Computed values

Within DFT (r2SCAN), Hf_Nb in orthorhombic MoNbN2 in Pmm2, orthorhombic (sublattice concentration 1/8) is found to have a unit cell dimension a of 2.855 Å, a b-axis lattice constant of 2.916 Å, a c-axis length of 5.045 Å, an avg. dopant–NN distance (6 neighbors) of 2.232 Å and a ΔV_atom/V_atom of 0.504 %.
Si substituting for Ge (next to 5 Ge, 3 Nb and 2 Ta) in Ta2NbGe6 in C222 (16.7% Si) was studied in DFT (LDA), where its mean density of states in a window of roughly ±0.4 eV centred on EF equals 0.333 states/eV per atom.
Within r2SCAN+rVV10, orthorhombic SnNi in Pnma, orthorhombic is found to have a mean density of states in a window of roughly ±0.2 eV centred on EF of 0.282 states/eV per atom.
tetragonal SnZr2GeO8 in I-42m, tetragonal was studied in DFT (PBEsol), where its orientationally averaged effective hole mass (harmonic average) equals 2.018 m0.
Within HSE06@PBE, neutral V_Se in cubic ordered CdS0.75Se0.25 in P-43m, cubic (32-site supercell) is found to have a calculated largest energy gap near the Fermi level of 1.994 eV and a calculated energy gap between occupied and unoccupied states of 1.994 eV.
Hf_Zr in orthorhombic ordered Zr0.5Ti0.5Si2 in F222, orthorhombic (sublattice concentration 1/6) was studied in DFT (PBEsol), where its mean density of states in a window of roughly ±0.4 eV centred on EF equals 0.360 states/eV per atom.
Neutral Ge_i in monoclinic SnSi4C3Ge2 in Cm, monoclinic (30-site supercell) was studied in DFT (PBE), where its mean density of states in a window of roughly ±0.4 eV centred on EF equals 0.190 states/eV per atom.
In the lab, BaO (Fm-3m) shows an ionisation energy of 5 eV (photoemission threshold). The (001) surface of rock-salt BaO in Fm-3m (16.8 Å film) was studied in LAK, where its ionization energy equals 3.28 eV.
As measured, HfO2 (phase not stated) has a band gap of 5.9 eV. rutile hafnium oxide was studied in AM05, where its calculated largest energy gap near the Fermi level equals 4.020 eV and its calculated energy gap between occupied and unoccupied states equals 4.020 eV.
Within RPBE, trigonal AlIn2P2As (11-20) in P3m1, trigonal (6.1 Å thick film) is found to have a calculated band gap of 0.61 eV.
Cd substituting for Al in In2AlSb3 in P3m1 (1 in 4) was studied in DFT (LDA) (remark: doubtful: it includes the strain energy of another functional's geometry), where its substitutional energy equals 0.60 eV.
Bi3SbS2Te3Se in Cm was studied in PET-OMAD-S (machine-learned potential) (remark: doubtful: it includes the strain energy of another functional's geometry), where its formation energy from the elements equals -0.26 eV per atom.
Within DFT (PBEsol), a neutral V vacancy in VZn3 in Pm-3m (32-atom cell, V-rich) is found to have an energy of formation of 1.45 eV.
When bulk BP (F-43m) is measured, the band gap is 2.0 eV (300 K). wurtzite boron phosphide (10-10) (11.0 Å thick film) was studied in hybrid DFT (HSE06), where its calculated band gap equals 1.26 eV.
The (11-20) surface of AlBSb2 in R3m (4.0 Å film) was studied in DFT (PBEsol), where its CBM depth below vacuum equals 4.13 eV.
Within DFT (PBE), rhombohedral Fe3Co3LiSiGe3 in R3m, rhombohedral is found to have an average volume per atom of 12.3 A^3/atom.
Within HSE06@PBE, a two-dimensional (2D) nanosheet of hexagonal indium monotelluride (InTe) in P-6m2, hexagonal (2 layers thick) is found to have an ionization energy of 5.29 eV.
The (100) surface of orthorhombic hafnium germanate (HfGeO4) in Cmmm, orthorhombic (6.5 Å thick film) was studied in DFT (r2SCAN), where its ionization energy equals 8.44 eV.
Within DFT (PBEsol), orthorhombic In3NPAs in Imm2, orthorhombic is found to have a formation energy from the elements of 0.00 eV per atom.
Within DFT (PBEsol), neutral V_Ge (next to 3 Si and 1 Sn) in monoclinic Sn4Ge3Si5 in Cm, monoclinic (36-site supercell) is found to have an average outward displacement of the defect's nearest neighbors of -0.630 Å and a maximum host-atom displacement of 2.299 Å.
Within DFT (LDA), B20 manganese monogermanide (001) (9.2 Å thick film) is found to have a surface energy γ of 1.90 J m⁻².
tetragonal Sn2TlCs3Cl12 in P-4m2, tetragonal was studied in DFT (PBEsol), where its formation energy from the elements equals -1.47 eV per atom.
monoclinic GaScAl2O6 in Cm, monoclinic was studied in SevenNet-l3i5 (machine-learned potential), where its formation energy from the elements equals -2.76 eV per atom.
tetragonal Mg4K4Sb3As in I4mm, tetragonal was studied in DFT (PBEsol), where its mass density equals 3.182 g/cm^3, its average nearest-neighbor distance equals 3.048 Å, its unit cell dimension a equals 6.678 Å, its c-axis length equals 16.24 Å, its mean separation ⟨d⟩ between arsenic and its 4 closest neighbors equals 2.734 Å and its mean separation ⟨d⟩ between antimony and its 4 closest neighbors equals 2.909 Å.
Within DFT (PBE), trigonal ordered ZnS0.5Se0.5 (11-20) in P3m1, trigonal (7.9 Å thick film) is found to have a CBM depth below vacuum of 3.69 eV.
Ta-site vanadium (site 1 of 3) in trigonal TaSiC2 in P3m1, trigonal (16.7% V substitution) was studied in DFT (PBEsol), where its mean density of states in a window of roughly ±0.4 eV centred on EF equals 0.320 states/eV per atom.
When FePS3 (monoclinic layered, C2/m) is measured, the work function is 5.35 eV ((001) face, ARPES secondary electron cutoff). Within DFT (LDA), a two-dimensional (2D) nanosheet of monoclinic iron phosphorus trisulfide (FePS3) in C2/m, monoclinic (2 layers thick) is found to have a vacuum work function of 5.27 eV.
monoclinic GeSb2Se2Te2 in Cm, monoclinic was studied in r2SCAN+rVV10 (remark: doubtful: it includes the strain energy of another functional's geometry), where its formation energy from the elements equals -0.12 eV per atom.
Experiment gives Al2O3 (phase not stated) a mean surface energy of 0.905 J/m² (polycrystal). The (001) surface of θ-Al2O3 in C2/m (21.9 Å film) was studied in rigid-ion Morse (force field), where its surface energy γ equals 2.48 J m⁻².
Within SevenNet-0 (machine-learned potential), neutral v_S (site 2 of 4) in orthorhombic VMo2WS8 in Imm2, orthorhombic (24-atom supercell, referenced to the pure elements) (remark: doubtful: it includes the strain energy of another functional's geometry) is found to have an energy of formation of 2.17 eV.
Within optB88-vdW, orthorhombic Ti2CTeSe in Cmcm, orthorhombic is found to have a formation energy from the elements of -0.67 eV per atom.
Within DFT (PBEsol), trigonal HgMnSeTe in P3m1, trigonal (remark: not the ground state) is found to have a mean density of states in a window of roughly ±0.2 eV centred on EF of 0.197 states/eV per atom, a mean Fermi speed of 2.439 10⁵ m/s, a spin polarisation in the vicinity of the Fermi level of -29.92 % and a maximum local spin moment of 4.106 μ_B.